Simulation summary

[PET-OMAD-S (machine-learned potential)] beta-cristobalite SiO2 in I-42d (remark: without LO-TO splitting): top optical phonon = 1091 cm-1; vs expt.: SiO2 (P42/mnm): highest zone-centre phonon 966.2 cm⁻¹ (Raman)
[DFT-PBEsol] GaAlN2 in R3m, -1.6% biaxial strain in the (0001) plane: hole mass (harmonic mean over directions) = 0.500 m_e, shear modulus (Hill average) = 111.5 GPa, Young's modulus (Hill average) = 285.6 GPa, elastic constant C11 = 410.7 GPa, elastic constant C12 = 145.0 GPa
[DFT-r2SCAN] Mo3 Ti1 in P4/mmm: density of states within about 0.2 eV of the Fermi level = 0.764 states/eV per atom, mean Fermi velocity = 5.614 10⁵ m/s, shear modulus (Hill average) = 70.20 GPa, Young's modulus (Hill average) = 191.1 GPa, elastic constant C11 = 316.5 GPa, elastic constant C12 = 222.3 GPa
[DFT-PBEsol] C2 Hf1 N1 Zr2 in P3m1: bulk modulus = 250 GPa
[DFT-r2SCAN] Mo1 N2 Nb1 in Imm2: bulk modulus = 349 GPa
[PET-OMAD-S (machine-learned potential)] Au1 F4 K1 in I4/mcm: bulk modulus = 22 GPa
[DFT-r2SCAN] zinc blende BeS in F-43m: volume = 14 Å³/atom
[DFT-PBEsol] Al1 N2 Sc1 in R-3m, (0001) in-plane biaxial strain of +1.6%, no out-of-plane cell relaxation: mean distance to the nearest neighbour = 2.135 Å, shortest distance from Sc to its first shell of neighbours = 2.213 Å, longest distance from Sc to its first shell of neighbours = 2.213 Å